corundum-type indium oxide (R3̄c) | DFT (PBE) | cell volume per atom 13 Å³/atom; vs lab value: volume = 12.61 Å³/atom (diffraction)
NbWMoC₃ (Amm2), (010) facet, 7.4 Å film | DFT (PBEsol) (remark: doubtful: it includes the strain energy of another functional's geometry) | surface formation energy 3.4 J/m^2
Ca2PdCd (Amm2), (010) surface, 8.3 Å film | DFT (PBE) | work function Φ 2.8 eV
In₂CS (P3m1), Sn incorporated on the In sublattice (4-fold site), under +1% of biaxial strain in the (0001) plane (on the ordered crystal's own axes), 5.56% Sn | DFT (PBE) | maximum spin magnetic moment on a single atom 0.238 Bohr magnetons
TiTaAl₄ (Amm2), (010) facet, 7.8 Å film | DFT (PBE) | work function Φ 4.1 eV
ordered Sn₀.₁₂₅Ge₀.₆₂₅Si₀.₂₅ (R3m), neutral Ge vacancy (site 4 of 5), 32-atom cell, from the pure elements | PET-OMat-S (machine-learned potential) | E_f 2.5 eV
NaBi (P4/mmm), Ge substituting for Bi, 25% Ge | DFT (PBE) | cell parameter a 3.455 Å | unit-cell parameter c 4.750 Å | average nearest-neighbor distance at the 12-coordinate dopant site 3.441 Å | ΔV_atom/V_atom -2.706 %
Ti₂CGe MAX phase, Mo incorporated on the Ti sublattice, 1 in 16 | DFT (PBEsol) (remark: doubtful: it includes the strain energy of another functional's geometry) | substitutional energy 1.1 eV
W₂MoTeO₁₂ (P1) | MACE-MPA-0 (machine-learned potential) (remark: doubtful: the cell and its end members may not have kept one structure) | ΔH_mix relative to WMoO₆ (P21) and WTeO₆ (P21) -3.683 meV atom⁻¹
Li₄OI₂, neutral I vacancy in a sheet, 28-atom cell | DFT (PBEsol) (remark: doubtful) | theoretical width of the largest electronic gap close to EF 2.819 eV | theoretical energy gap between occupied and unoccupied states 0.000 eV
Be₂Cd₃S₄Te (I4̄m2) | DFT (PBEsol) | theoretical band gap 0.3 eV
1T-SnSSe, ultrathin sheet, 3 layers | PET-OMAD-S+D3(BJ) (machine-learned potential) | cleavage energy Ecl 0.6 J/m^2
In₃Al₂P₂As₃ (Cm), neutral Al vacancy (site 2 of 2), 30-atom cell | r2SCAN meta-GGA (remark: doubtful: the moment doesn't fit the electron count, so bands are partly filled on this k-mesh) | total spin moment ms of the cell 1.67 Bohr magnetons | maximum spin magnetic moment on a single atom 0.260 Bohr magnetons
Ga₃As₂Sb (Cm), Be incorporated on the Ga sublattice (site 2 of 6), 5.56% Be | DFT (PBEsol) | cell parameter a 13.53 Å | b 4.060 Å | unit-cell parameter c 11.64 Å | average nearest-neighbor distance at the 4-coordinate dopant site 2.327 Å | ΔV_atom/V_atom -1.774 %
α-iron, (001) facet, 17.0 Å film | DFT (PBEsol) | surface formation energy 3.1 J/m^2; vs lab value: Fe (δ, Im-3m): mean surface energy = 2.08 J/m² (polycrystal)
PtPdSe4 (P21/c) | DFT (PBEsol) | cell volume per atom 22 Å³/atom